Relaxed structures from a DFT study of Ce on Hf's site in HfZrO4 (Cmmm)

They can include metastable forms and reference structures, such as a clean host or a free molecule. Learned potentials proposed many of the starting structures, and made any amorphous part.

A periodic cell (CeHf11O48Zr12), relaxed in HSE06:
72
Lattice="6.855 -6.8707 0 -6.855 -6.8707 0 0 0 -9.7154" pbc="T T T"
Zr 0.001 -10.289 -8.087
O -3.412 -8.979 -8.097
O 3.413 -8.979 -8.097
O 0.001 -8.199 -8.096
Zr -3.383 -6.874 -8.085
Zr 3.384 -6.873 -8.085
O 0.001 -5.548 -8.096
O -3.411 -4.767 -8.098
O 3.414 -4.767 -8.098
Zr 0.001 -3.458 -8.085
O 0 -12.377 -7.975
O 0.002 -1.37 -7.974
O -1.336 -10.28 -6.472
O 1.338 -10.281 -6.472
O -4.748 -6.873 -6.481
O -2.081 -6.873 -6.461
Hf 0.001 -6.873 -6.47
O 2.083 -6.873 -6.461
O 4.75 -6.873 -6.482
O -1.336 -3.467 -6.472
O 1.338 -3.467 -6.472
Hf -3.427 -3.438 -6.476
Hf 3.429 -3.438 -6.475
Hf 0.001 -0.002 -6.437
O 0.001 -12.395 -4.859
Zr 0.001 -10.295 -4.859
O -3.444 -8.979 -4.858
O 3.446 -8.979 -4.859
O 0.001 -8.198 -4.859
Zr -3.443 -6.873 -4.859
Zr 3.445 -6.874 -4.859
O 0.001 -5.548 -4.859
O -3.444 -4.767 -4.859
O 3.446 -4.767 -4.859
Zr 0.001 -3.451 -4.858
O 0.001 -1.351 -4.859
O -2.081 -6.874 -3.256
O 2.083 -6.873 -3.256
Hf 0.001 -0.002 -3.28
O -1.336 -10.28 -3.245
O 1.338 -10.28 -3.245
O -4.748 -6.873 -3.236
Hf 0.001 -6.873 -3.247
O 4.75 -6.873 -3.236
O -1.337 -3.466 -3.245
O 1.338 -3.467 -3.245
Hf -3.426 -3.438 -3.241
Hf 3.428 -3.438 -3.242
O 0 -12.377 -1.742
O 0.001 -1.37 -1.743
Zr 0.001 -10.288 -1.632
O -3.412 -8.979 -1.62
O 3.413 -8.979 -1.62
O 0.001 -8.199 -1.621
Zr -3.382 -6.873 -1.633
Zr 3.385 -6.873 -1.633
O 0 -5.548 -1.621
O -3.411 -4.767 -1.619
O 3.414 -4.767 -1.619
Zr 0.001 -3.459 -1.631
O -1.329 -10.341 -0.001
O 1.331 -10.342 -0.001
O -4.662 -6.873 -0.001
O -2.065 -6.874 -0.001
Hf 0.001 -6.874 0
O 2.067 -6.873 -0.001
O 4.664 -6.874 -0.001
Hf -3.427 -3.438 -0.001
O -1.329 -3.403 -0.001
O 1.33 -3.404 -0.001
Hf 3.428 -3.438 -0.001
Ce 0.001 -0.004 -0.001

A periodic cell (CeHf11O48Zr12, charge -1, net moment 1 μB), relaxed in HSE06 with forces of up to 0.13 eV/Å left:
72
Lattice="6.855 -6.8707 0 -6.855 -6.8707 0 0 0 -9.7154" pbc="T T T"
Zr 0.001 -10.3 -8.08
O -3.41 -8.983 -8.096
O 3.411 -8.983 -8.096
O 0.002 -8.195 -8.093
Zr -3.378 -6.873 -8.092
Zr 3.378 -6.873 -8.092
O 0.001 -5.551 -8.093
O -3.41 -4.764 -8.096
O 3.411 -4.764 -8.096
Zr 0.001 -3.446 -8.08
O 0.002 -12.32 -7.883
O 0.001 -1.427 -7.882
O -1.343 -10.248 -6.463
O 1.345 -10.248 -6.462
O -4.739 -6.874 -6.482
O -2.076 -6.873 -6.451
Hf 0 -6.873 -6.47
O 2.078 -6.873 -6.451
O 4.741 -6.873 -6.483
O -1.343 -3.499 -6.463
O 1.345 -3.498 -6.463
Hf -3.427 -3.438 -6.475
Hf 3.428 -3.438 -6.475
Hf 0.001 -0.003 -6.444
O 0.001 -12.388 -4.859
Zr 0.001 -10.297 -4.859
O -3.463 -8.98 -4.859
O 3.465 -8.979 -4.859
O 0.001 -8.196 -4.859
Zr -3.443 -6.873 -4.858
Zr 3.445 -6.873 -4.859
O 0.001 -5.55 -4.859
O -3.463 -4.767 -4.859
O 3.465 -4.767 -4.859
Zr 0.001 -3.45 -4.859
O 0.001 -1.359 -4.859
O -1.343 -10.249 -3.255
O 1.345 -10.248 -3.255
O -2.076 -6.873 -3.266
O 2.078 -6.873 -3.266
O -1.343 -3.498 -3.255
O 1.345 -3.499 -3.254
Hf 0.001 -0.003 -3.274
O -4.738 -6.874 -3.234
Hf 0.002 -6.873 -3.248
O 4.74 -6.873 -3.235
Hf -3.426 -3.438 -3.242
Hf 3.428 -3.438 -3.243
O 0.001 -12.32 -1.835
O 0 -1.427 -1.835
Zr 0.001 -10.3 -1.637
O -3.409 -8.983 -1.621
O 3.412 -8.983 -1.621
O 0 -8.195 -1.624
Zr -3.376 -6.873 -1.625
Zr 3.38 -6.873 -1.625
O 0 -5.551 -1.624
O -3.409 -4.764 -1.621
O 3.412 -4.764 -1.621
Zr 0.001 -3.446 -1.637
O -1.331 -10.345 -0.001
O 1.333 -10.345 -0.001
O -4.585 -6.873 -0.001
O -2.045 -6.874 0
Hf 0.001 -6.873 -0.001
O 2.047 -6.873 -0.002
O 4.587 -6.874 -0.001
Hf -3.427 -3.438 -0.001
O -1.331 -3.401 -0.001
O 1.332 -3.401 -0.001
Hf 3.428 -3.438 -0.001
Ce 0.001 -0.003 0

A periodic cell (CeHf11O48Zr12, charge -2), relaxed in HSE06 with forces of up to 0.10 eV/Å left:
72
Lattice="6.855 -6.8707 0 -6.855 -6.8707 0 0 0 -9.7154" pbc="T T T"
Ce -0.005 -13.656 -9.702
O -1.342 -10.328 -9.713
O 1.34 -10.346 -9.709
O -2.049 -6.868 -9.686
O 4.626 -6.91 -9.699
Hf 0.004 -6.841 -9.708
Hf -3.427 -3.44 -9.707
O -1.336 -3.399 -9.707
O 1.336 -3.414 -9.712
Hf 3.428 -3.44 -9.71
Zr 0.005 -10.282 -8.075
O -3.425 -8.986 -8.092
O 3.406 -8.986 -8.089
O 0.012 -8.177 -8.098
Zr -3.421 -6.875 -8.084
Zr 3.383 -6.876 -8.09
O -0.002 -5.532 -8.079
O -3.425 -4.763 -8.081
O 3.43 -4.764 -8.086
Zr -0.001 -3.428 -8.074
O 0.017 -1.405 -7.916
O 0.016 -12.288 -7.836
Hf -3.424 -10.303 -6.467
Hf 3.424 -10.303 -6.464
O -1.348 -10.224 -6.455
O -2.076 -6.878 -6.463
Hf -0.007 -6.873 -6.465
O 2.07 -6.861 -6.45
O -1.345 -3.472 -6.458
O 1.347 -3.481 -6.457
O 1.35 -10.233 -6.45
O -4.745 -6.889 -6.433
O 4.736 -6.885 -6.442
Hf -0.009 -0.01 -6.44
Zr 0.003 -10.301 -4.854
O -3.454 -8.98 -4.851
O 0.008 -8.186 -4.85
Zr 3.414 -6.871 -4.852
O -0.005 -5.542 -4.851
O 3.451 -4.761 -4.851
Zr 0.003 -3.442 -4.85
O -0.012 -12.378 -4.85
O 3.441 -8.981 -4.849
Zr -3.421 -6.87 -4.85
O -3.441 -4.762 -4.85
O 0 -1.363 -4.848
O -1.347 -10.224 -3.252
O -2.071 -6.884 -3.252
O 4.748 -6.898 -3.269
Hf 0.004 -0.006 -3.264
Hf -3.422 -10.302 -3.238
Hf 3.426 -10.302 -3.234
O 1.349 -10.241 -3.247
O -4.734 -6.865 -3.249
Hf 0.007 -6.87 -3.236
O 2.074 -6.869 -3.236
O -1.344 -3.467 -3.246
O 1.347 -3.488 -3.241
O -0.008 -12.296 -1.848
O 0.017 -1.4 -1.784
Zr -0.004 -10.28 -1.631
O -3.42 -8.984 -1.613
O 3.412 -8.989 -1.611
O 0.002 -8.177 -1.604
Zr -3.373 -6.875 -1.609
Zr 3.422 -6.873 -1.617
O -0.013 -5.531 -1.623
O -3.409 -4.765 -1.616
O 3.442 -4.762 -1.62
Zr 0 -3.424 -1.628
O -4.623 -6.876 -0.007
O 2.052 -6.85 -0.015

A periodic cell (CeHf11O48Zr12, charge +1, net moment 1 μB), relaxed in HSE06 with forces of up to 0.26 eV/Å left:
72
Lattice="6.855 -6.8707 0 -6.855 -6.8707 0 0 0 -9.7154" pbc="T T T"
O -4.689 -6.893 -9.706
O 4.691 -6.894 -9.705
O -1.323 -3.397 -9.692
O 1.326 -3.4 -9.693
Zr 0.002 -10.267 -8.084
O -3.396 -8.984 -8.102
O 3.397 -8.984 -8.102
O 0.001 -8.207 -8.1
Zr -3.367 -6.88 -8.091
Zr 3.368 -6.88 -8.09
O 0.001 -5.609 -8.098
O -3.406 -4.777 -8.099
O 3.409 -4.777 -8.098
Zr 0.002 -3.619 -8.093
O 0.001 -12.364 -7.968
O 0.004 -1.411 -7.896
Hf -3.42 -10.31 -6.48
O -1.331 -10.28 -6.466
O 1.334 -10.281 -6.466
O -4.781 -6.899 -6.509
O -2.083 -6.886 -6.46
Hf 0.001 -6.91 -6.451
O 2.084 -6.886 -6.46
O 4.782 -6.898 -6.509
O -1.33 -3.452 -6.5
O 1.334 -3.453 -6.5
Hf -3.431 -3.439 -6.48
Hf 0 -13.621 -6.36
O -3.452 -8.986 -4.861
O 3.454 -8.985 -4.861
Zr -3.443 -6.887 -4.859
Zr 3.444 -6.886 -4.86
O 0.001 -5.531 -4.882
O -3.449 -4.778 -4.869
O 3.451 -4.778 -4.869
Zr 0.002 -3.424 -4.869
O 0.001 -1.326 -4.872
O 0.001 -12.366 -4.805
Zr 0.002 -10.256 -4.845
O 0.001 -8.181 -4.834
O -2.087 -6.865 -3.263
O 2.088 -6.865 -3.262
Hf 0.001 -0.036 -3.266
O -1.34 -10.268 -3.245
O 1.343 -10.268 -3.244
O -4.752 -6.883 -3.238
O 4.754 -6.883 -3.238
Hf 0.001 -6.818 -3.248
Hf -3.423 -3.45 -3.244
O -1.325 -3.452 -3.246
O 1.328 -3.452 -3.245
Hf 3.426 -3.45 -3.244
O 0.001 -12.355 -1.774
O 0.001 -1.338 -1.692
Zr 0.001 -10.259 -1.643
O -3.414 -8.987 -1.622
O 3.418 -8.988 -1.622
O 0.001 -8.184 -1.647
Zr -3.389 -6.885 -1.64
Zr 3.392 -6.886 -1.64
O 0 -5.531 -1.603
O -3.411 -4.777 -1.617
O 3.415 -4.777 -1.618
Zr 0.001 -3.433 -1.624
Ce 0.001 -13.614 -0.029
O -1.322 -10.356 -0.005
O 1.325 -10.356 -0.006
O -2.068 -6.883 -0.008
Hf 0.001 -6.912 -0.027
O 2.07 -6.883 -0.009
Hf -3.43 -3.441 -0.002
Hf 3.433 -3.441 -0.002

A periodic cell (CeHf11O48Zr12, charge +2), relaxed in DD-RSH-CAM with forces of up to 0.22 eV/Å left:
72
Lattice="6.855 -6.8707 0 -6.855 -6.8707 0 0 0 -9.7154" pbc="T T T"
O -1.309 -10.35 -9.691
O -2.221 -6.879 -9.709
O 4.594 -6.822 -9.707
O -5.293 -6.254 -8.932
O 0.467 -12.547 -8.204
Zr 0.067 -10.205 -8.116
O -3.461 -8.91 -8.116
O 3.397 -8.93 -8.093
O -0.013 -8.208 -8.088
Zr 3.287 -6.826 -8.087
O -0.048 -5.601 -8.131
O -3.296 -4.701 -8.096
O 3.367 -4.728 -8.117
Zr 0.017 -3.544 -8.075
Zr -3.368 -6.794 -7.992
O -0.037 -1.461 -7.921
O -1.303 -10.384 -6.552
O 4.774 -6.804 -6.552
Hf -3.423 -10.282 -6.49
O 1.346 -10.303 -6.486
Hf 3.456 -10.267 -6.472
O -2.105 -6.838 -6.459
O -1.314 -3.486 -6.462
O 1.34 -3.501 -6.473
O -4.757 -6.889 -6.423
Hf 0.01 -6.856 -6.45
O 2.079 -6.851 -6.437
Hf 0.006 -0.116 -6.403
O 0.004 -12.433 -4.901
Zr -0.003 -10.332 -4.881
O -3.413 -8.959 -4.867
O 3.476 -8.944 -4.853
O -0.022 -8.231 -4.893
Zr -3.484 -6.839 -4.876
Zr 3.516 -6.833 -4.875
O -3.441 -4.742 -4.862
O 3.464 -4.738 -4.871
Zr -0.002 -3.49 -4.856
O 0.009 -1.357 -4.854
O -0.005 -5.587 -4.849
Hf 0.016 -13.688 -3.272
Hf -3.421 -10.286 -3.256
O 1.325 -10.325 -3.254
Hf 0.066 -6.959 -3.271
O -2.048 -6.869 -3.299
O 2.102 -6.865 -3.292
O 1.347 -3.526 -3.263
O -1.324 -10.333 -3.245
Hf 3.431 -10.276 -3.247
O -4.714 -6.824 -3.213
O 4.757 -6.832 -3.22
O -1.33 -3.508 -3.248
O 0.059 -1.455 -1.878
Zr -3.223 -6.825 -1.787
Zr 3.333 -6.825 -1.656
Zr 0.028 -3.561 -1.671
O -0.004 -12.488 -1.641
Zr 0.004 -10.402 -1.629
O -3.461 -8.905 -1.611
O 3.431 -8.94 -1.637
O -0.055 -8.245 -1.637
O -0.058 -5.62 -1.627
O -3.411 -4.76 -1.592
O 3.399 -4.727 -1.617
Ce -0.229 -0.434 -0.074
Hf -3.416 -10.266 -0.003
O 1.351 -10.27 -0.023
Hf 3.447 -10.249 -0.002
Hf -0.051 -6.942 -0.032
O 2.002 -6.869 -0.025
O 1.318 -3.369 -0.013
O -1.284 -3.246 -0.033

A periodic cell (CeHf11O48Zr12), relaxed in DD-RSH-CAM with forces of up to 0.14 eV/Å left:
72
Lattice="6.855 -6.8707 0 -6.855 -6.8707 0 0 0 -9.7154" pbc="T T T"
Zr 0.001 -10.289 -8.086
O -3.412 -8.982 -8.097
O 3.413 -8.982 -8.097
O 0.001 -8.197 -8.096
Zr -3.382 -6.874 -8.086
Zr 3.384 -6.873 -8.086
O 0.001 -5.55 -8.096
O -3.411 -4.765 -8.097
O 3.414 -4.765 -8.098
Zr 0.001 -3.458 -8.085
O 0 -12.38 -7.98
O 0.002 -1.367 -7.979
O -1.332 -10.281 -6.472
O 1.333 -10.282 -6.472
O -4.743 -6.873 -6.481
O -2.085 -6.873 -6.462
Hf 0.001 -6.873 -6.471
O 2.087 -6.873 -6.462
O 4.745 -6.873 -6.481
O -1.331 -3.466 -6.472
O 1.333 -3.466 -6.472
Hf -3.427 -3.438 -6.476
Hf 3.429 -3.438 -6.475
Hf 0.001 -0.002 -6.438
O 0.001 -12.399 -4.859
Zr 0.001 -10.296 -4.859
O -3.443 -8.982 -4.859
O 3.444 -8.982 -4.859
O 0.001 -8.196 -4.859
Zr -3.441 -6.873 -4.859
Zr 3.443 -6.874 -4.858
O 0.001 -5.551 -4.859
O -3.443 -4.765 -4.859
O 3.445 -4.765 -4.859
Zr 0.001 -3.45 -4.858
O 0.001 -1.347 -4.859
O -2.085 -6.873 -3.255
O 2.087 -6.873 -3.255
Hf 0.001 -0.002 -3.279
O -1.331 -10.281 -3.245
O 1.333 -10.281 -3.245
O -4.743 -6.873 -3.236
Hf 0.001 -6.873 -3.247
O 4.745 -6.873 -3.236
O -1.332 -3.465 -3.245
O 1.333 -3.466 -3.245
Hf -3.426 -3.438 -3.241
Hf 3.428 -3.438 -3.242
O 0.001 -12.38 -1.738
O 0.001 -1.367 -1.738
Zr 0.001 -10.288 -1.632
O -3.412 -8.982 -1.62
O 3.413 -8.982 -1.62
O 0.001 -8.197 -1.621
Zr -3.382 -6.873 -1.632
Zr 3.385 -6.873 -1.632
O 0 -5.55 -1.621
O -3.411 -4.765 -1.62
O 3.414 -4.765 -1.62
Zr 0.001 -3.459 -1.631
O -1.324 -10.34 -0.001
O 1.326 -10.34 -0.001
O -4.658 -6.873 -0.001
O -2.068 -6.874 -0.001
Hf 0.001 -6.874 0
O 2.07 -6.873 -0.001
O 4.66 -6.874 -0.001
Hf -3.427 -3.438 -0.001
O -1.324 -3.405 -0.001
O 1.326 -3.406 -0.001
Hf 3.428 -3.438 -0.001
Ce 0.001 -0.003 -0.001

A periodic cell (CeHf11O48Zr12, charge -1, net moment 1 μB), relaxed in DD-RSH-CAM:
72
Lattice="6.855 -6.8707 0 -6.855 -6.8707 0 0 0 -9.7154" pbc="T T T"
O 4.576 -6.874 -9.711
Zr -0.001 -10.301 -8.079
O -3.409 -8.985 -8.096
O 3.409 -8.985 -8.096
O 0.002 -8.193 -8.092
Zr -3.376 -6.873 -8.095
Zr 3.372 -6.873 -8.09
O 0.001 -5.553 -8.092
O -3.409 -4.762 -8.096
O 3.409 -4.761 -8.096
Zr -0.001 -3.446 -8.078
O -0.008 -12.319 -7.877
O -0.009 -1.428 -7.877
O 1.34 -10.251 -6.462
O -1.34 -10.248 -6.462
O -4.733 -6.873 -6.484
O -2.08 -6.873 -6.454
Hf -0.001 -6.873 -6.469
O 4.732 -6.873 -6.482
O -1.34 -3.499 -6.462
O 1.34 -3.495 -6.463
Hf -3.427 -3.438 -6.475
Hf 3.428 -3.438 -6.475
O 2.08 -6.873 -6.449
Hf 0 -0.003 -6.443
O 0.001 -12.391 -4.859
Zr 0.001 -10.298 -4.859
O -3.46 -8.982 -4.859
O 3.462 -8.982 -4.859
O 0.001 -8.195 -4.859
Zr -3.442 -6.873 -4.86
Zr 3.444 -6.873 -4.858
O 0.001 -5.552 -4.859
O -3.461 -4.765 -4.859
O 3.462 -4.765 -4.859
Zr 0.001 -3.449 -4.859
O 0.001 -1.355 -4.859
O -1.338 -10.251 -3.255
O 1.342 -10.248 -3.256
O -2.078 -6.873 -3.268
O 2.083 -6.873 -3.263
O -1.338 -3.496 -3.255
O 1.342 -3.498 -3.256
Hf 0.002 -0.003 -3.274
O -4.73 -6.873 -3.235
Hf 0.003 -6.873 -3.248
O 4.734 -6.873 -3.233
Hf -3.426 -3.438 -3.243
Hf 3.429 -3.438 -3.243
O 0.011 -12.319 -1.84
O 0.01 -1.427 -1.84
Zr 0.002 -10.301 -1.639
O -3.407 -8.986 -1.621
O 3.411 -8.985 -1.621
O 0.001 -8.193 -1.625
Zr -3.37 -6.873 -1.627
Zr 3.378 -6.873 -1.622
O 0 -5.554 -1.625
O -3.407 -4.761 -1.621
O 3.411 -4.761 -1.621
Zr 0.002 -3.446 -1.639
O -1.326 -10.346 -0.002
O 1.328 -10.346 0
O -4.574 -6.873 -0.006
O -2.046 -6.874 -0.001
Hf 0.001 -6.873 -0.001
O 2.048 -6.873 -0.001
Hf -3.427 -3.438 -0.001
O -1.326 -3.4 -0.002
O 1.328 -3.4 0
Hf 3.428 -3.438 -0.001
Ce 0.001 -0.003 0

A periodic cell (CeHf11O48Zr12, charge -2), relaxed in DD-RSH-CAM with forces of up to 0.12 eV/Å left:
72
Lattice="6.855 -6.8707 0 -6.855 -6.8707 0 0 0 -9.7154" pbc="T T T"
O -1.307 -10.363 -9.709
Hf -3.407 -10.316 -9.71
O -4.669 -6.866 -9.708
O -2.083 -6.866 -9.712
Hf 0.018 -6.866 -9.7
O 2.054 -6.868 -9.69
Hf -3.405 -3.414 -9.71
O -1.308 -3.371 -9.707
Ce 6.734 -6.871 -9.638
Zr 0.048 -10.274 -8.076
O -3.418 -8.989 -8.092
O 3.495 -8.975 -8.086
O -0.028 -8.179 -8.087
Zr -3.427 -6.864 -8.079
Zr 3.646 -6.865 -8.074
O -0.025 -5.551 -8.088
O 3.494 -4.756 -8.087
O -3.422 -4.743 -8.092
Zr 0.048 -3.46 -8.076
O 0.229 -12.261 -7.93
O 0.23 -1.469 -7.935
Hf -3.406 -10.309 -6.464
O -1.319 -10.284 -6.465
O -4.738 -6.87 -6.464
O -2.101 -6.863 -6.456
Hf 0.019 -6.865 -6.467
O 2.079 -6.869 -6.486
Hf 6.742 -6.867 -6.541
Hf -3.407 -3.422 -6.465
O -1.318 -3.446 -6.467
O 1.362 -10.192 -6.441
O 1.362 -3.534 -6.44
O 4.758 -6.864 -6.228
O 0.006 -12.379 -4.856
Zr 0.015 -10.319 -4.855
O -3.437 -8.976 -4.856
Zr -3.495 -6.864 -4.865
Zr 3.32 -6.866 -4.858
O -3.442 -4.755 -4.857
Zr 0.013 -3.416 -4.855
O 0.004 -1.354 -4.855
O 3.43 -8.99 -4.837
O -0.033 -8.192 -4.849
O -0.026 -5.54 -4.848
O 3.427 -4.741 -4.835
Hf 6.781 -6.865 -3.286
Hf -3.419 -10.296 -3.234
O -1.333 -10.256 -3.238
O 1.344 -10.274 -3.241
O -4.777 -6.867 -3.228
O -2.135 -6.862 -3.237
Hf -0.079 -6.866 -3.242
O 1.989 -6.869 -3.249
O 4.682 -6.867 -3.227
O -1.333 -3.477 -3.237
O 1.343 -3.454 -3.24
Hf -3.418 -3.435 -3.233
O -0.005 -12.349 -1.752
O -0.005 -1.381 -1.752
Zr 0.013 -10.309 -1.631
O -3.407 -8.976 -1.601
O 3.39 -8.991 -1.627
O -0.027 -8.192 -1.615
Zr -3.437 -6.866 -1.6
Zr 3.266 -6.864 -1.631
O -0.023 -5.538 -1.615
O -3.41 -4.755 -1.6
O 3.393 -4.742 -1.626
Zr 0.014 -3.427 -1.628
O 4.634 -6.875 -0.198
O 1.352 -10.271 -0.009
O 1.353 -3.459 -0.01

A periodic cell (CeHf11O48Zr12, charge -2), relaxed in DD-RSH-CAM with forces of up to 0.19 eV/Å left:
72
Lattice="6.855 -6.8707 0 -6.855 -6.8707 0 0 0 -9.7154" pbc="T T T"
O -1.319 -10.353 -9.708
O 1.331 -10.322 -9.708
Hf 3.435 -10.289 -9.712
O -4.589 -6.866 -9.704
O -2.053 -6.866 -9.711
Hf 0.012 -6.866 -9.707
Ce 6.804 -6.866 -9.679
O -1.319 -3.378 -9.708
O 1.331 -3.41 -9.708
Hf 3.434 -3.442 -9.712
Zr 0.009 -10.292 -8.068
O -3.409 -8.979 -8.092
O 3.424 -8.994 -8.085
O -0.018 -8.19 -8.086
Zr -3.375 -6.865 -8.091
Zr 3.396 -6.866 -8.076
O -0.018 -5.542 -8.086
O -3.409 -4.753 -8.093
O 3.425 -4.738 -8.085
Zr 0.009 -3.44 -8.068
O 0.053 -12.297 -7.847
O 0.052 -1.435 -7.847
Hf -3.421 -10.303 -6.468
O -1.335 -10.249 -6.452
O -4.712 -6.866 -6.47
Hf 0.003 -6.866 -6.465
O -1.335 -3.483 -6.452
Hf -3.421 -3.429 -6.468
Hf 0.001 -13.737 -6.418
O 1.345 -10.225 -6.449
O -2.09 -6.866 -6.447
O 2.025 -6.866 -6.374
O 4.82 -6.866 -6.364
O 1.345 -3.507 -6.449
O -3.457 -8.972 -4.852
O 3.46 -8.99 -4.853
Zr 3.428 -6.866 -4.897
O -3.457 -4.76 -4.852
O 3.46 -4.742 -4.854
O 0.047 -12.376 -4.837
Zr 0.005 -10.291 -4.847
O -0.037 -8.193 -4.849
Zr -3.449 -6.866 -4.846
O -0.036 -5.539 -4.849
Zr 0.005 -3.441 -4.847
O 0.047 -1.355 -4.838
O 2.049 -6.866 -3.281
Hf 6.818 -6.866 -3.257
Hf -3.424 -10.305 -3.238
O -1.34 -10.251 -3.247
Hf 3.431 -10.297 -3.238
O 1.343 -10.237 -3.248
O -4.734 -6.866 -3.222
O -2.091 -6.866 -3.248
Hf -0.009 -6.866 -3.242
O 4.738 -6.865 -3.233
O -1.339 -3.481 -3.247
O 1.343 -3.495 -3.248
O 0.018 -12.305 -1.829
O 0.018 -1.427 -1.829
Zr 0.006 -10.294 -1.635
O -3.406 -8.979 -1.611
O 3.395 -8.996 -1.626
O -0.023 -8.19 -1.621
Zr -3.395 -6.866 -1.607
Zr 3.345 -6.865 -1.634
O -0.023 -5.542 -1.621
O -3.406 -4.753 -1.611
O 3.395 -4.736 -1.625
Zr 0.006 -3.438 -1.635
O 2.019 -6.865 -0.068
O 4.591 -6.868 -0.118

A periodic cell (CeHf11O48Zr12, charge +1, net moment 1 μB), relaxed in DD-RSH-CAM with forces of up to 0.14 eV/Å left:
72
Lattice="6.855 -6.8707 0 -6.855 -6.8707 0 0 0 -9.7154" pbc="T T T"
O -4.683 -6.892 -9.703
O 4.686 -6.892 -9.703
O -1.318 -3.415 -9.695
O 1.321 -3.417 -9.695
Zr 0.002 -10.259 -8.079
O -3.402 -8.989 -8.102
O 3.404 -8.989 -8.101
O 0.001 -8.203 -8.1
Zr -3.369 -6.88 -8.092
Zr 3.371 -6.881 -8.092
O 0.001 -5.609 -8.094
O -3.407 -4.776 -8.097
O 3.41 -4.776 -8.097
Zr 0.002 -3.631 -8.092
O 0.001 -12.358 -7.961
O 0.002 -1.398 -7.929
O -1.327 -10.279 -6.465
O 1.33 -10.279 -6.465
O -4.774 -6.896 -6.506
O -2.087 -6.889 -6.46
O 2.09 -6.889 -6.46
O 4.776 -6.896 -6.507
O -1.325 -3.458 -6.497
O 1.328 -3.457 -6.497
Hf -3.43 -3.443 -6.477
Hf 3.433 -3.443 -6.478
Hf 0.001 -13.611 -6.357
Hf 0.001 -6.912 -6.447
O -3.451 -8.988 -4.861
O 3.453 -8.988 -4.861
Zr -3.441 -6.886 -4.857
Zr 3.444 -6.886 -4.857
O 0.002 -5.536 -4.881
O -3.446 -4.777 -4.865
O 3.448 -4.777 -4.865
Zr 0.001 -3.428 -4.868
O 0.001 -1.324 -4.876
O 0.001 -12.375 -4.807
Zr 0.001 -10.257 -4.845
O 0.001 -8.18 -4.835
O -2.09 -6.866 -3.258
O 2.093 -6.866 -3.258
Hf 0.001 -0.051 -3.266
O -1.334 -10.263 -3.246
O 1.337 -10.262 -3.245
O -4.747 -6.893 -3.236
O 4.749 -6.893 -3.236
Hf 0.001 -6.811 -3.249
Hf -3.425 -3.45 -3.244
Hf 3.428 -3.45 -3.243
O -1.323 -3.448 -3.246
O 1.326 -3.448 -3.246
O 0.001 -12.348 -1.791
O 0.001 -1.335 -1.684
Zr 0.001 -10.249 -1.647
O -3.415 -8.992 -1.618
O 3.418 -8.992 -1.618
O 0.001 -8.179 -1.644
Zr -3.386 -6.887 -1.635
Zr 3.389 -6.887 -1.635
O 0 -5.533 -1.606
O -3.414 -4.777 -1.619
O 3.418 -4.777 -1.62
Zr 0.001 -3.43 -1.627
Ce 0.001 -13.555 -0.052
O -1.315 -10.361 -0.005
O 1.318 -10.361 -0.005
O -2.069 -6.885 -0.006
Hf 0.001 -6.906 -0.028
O 2.071 -6.885 -0.006
Hf -3.429 -3.447 -0.002
Hf 3.431 -3.447 -0.002

A periodic cell (CeHf11O48Zr12, charge -2, net moment 2 μB), relaxed in HSE06:
72
Lattice="6.855 -6.8707 0 -6.855 -6.8707 0 0 0 -9.7154" pbc="T T T"
O -1.325 -10.356 -9.709
O 1.336 -10.32 -9.708
Hf 3.433 -10.289 -9.711
O -4.607 -6.866 -9.708
O -2.054 -6.866 -9.712
Hf 0.013 -6.866 -9.708
Ce 6.807 -6.866 -9.688
O -1.325 -3.376 -9.709
O 1.336 -3.412 -9.708
Hf 3.433 -3.442 -9.711
Zr 0.007 -10.291 -8.071
O -3.41 -8.976 -8.094
O 3.422 -8.988 -8.083
O -0.024 -8.192 -8.089
Zr -3.383 -6.866 -8.093
Zr 3.395 -6.866 -8.056
O -0.023 -5.54 -8.089
O -3.411 -4.755 -8.094
O 3.423 -4.744 -8.083
Zr 0.007 -3.44 -8.071
O 0.045 -12.3 -7.864
O 0.045 -1.431 -7.864
Hf -3.423 -10.3 -6.468
O -1.34 -10.249 -6.455
O 1.348 -10.224 -6.452
O -4.72 -6.866 -6.474
Hf -0.007 -6.866 -6.467
O -1.34 -3.483 -6.455
O 1.348 -3.508 -6.452
Hf -3.423 -3.432 -6.468
Hf -6.846 -6.866 -6.424
O -2.093 -6.866 -6.447
O 2.012 -6.866 -6.378
O 4.831 -6.866 -6.386
O -3.461 -8.97 -4.852
O 3.466 -8.988 -4.854
Zr 3.433 -6.866 -4.904
O -3.461 -4.762 -4.852
O 3.465 -4.744 -4.853
O 0.047 -12.373 -4.839
Zr 0.003 -10.288 -4.849
O -0.04 -8.195 -4.849
Zr -3.449 -6.866 -4.846
O -0.04 -5.537 -4.849
Zr 0.003 -3.444 -4.849
O 0.047 -1.359 -4.839
O -2.088 -6.866 -3.25
O 2.049 -6.866 -3.271
Hf 6.824 -6.866 -3.26
Hf -3.424 -10.304 -3.237
O -1.342 -10.254 -3.244
Hf 3.431 -10.298 -3.237
O 1.347 -10.232 -3.248
O -4.741 -6.866 -3.224
Hf -0.001 -6.866 -3.241
O 4.752 -6.866 -3.227
O -1.342 -3.478 -3.244
O 1.347 -3.5 -3.248
O 0.029 -12.31 -1.819
O 0.029 -1.422 -1.819
Zr 0.007 -10.294 -1.631
O -3.407 -8.977 -1.61
O 3.402 -8.991 -1.623
O -0.025 -8.193 -1.619
Zr -3.398 -6.866 -1.613
Zr 3.359 -6.866 -1.629
O -0.024 -5.538 -1.619
O -3.407 -4.755 -1.61
O 3.402 -4.741 -1.623
Zr 0.007 -3.437 -1.631
O 2.025 -6.865 -0.054
O 4.599 -6.868 -0.085
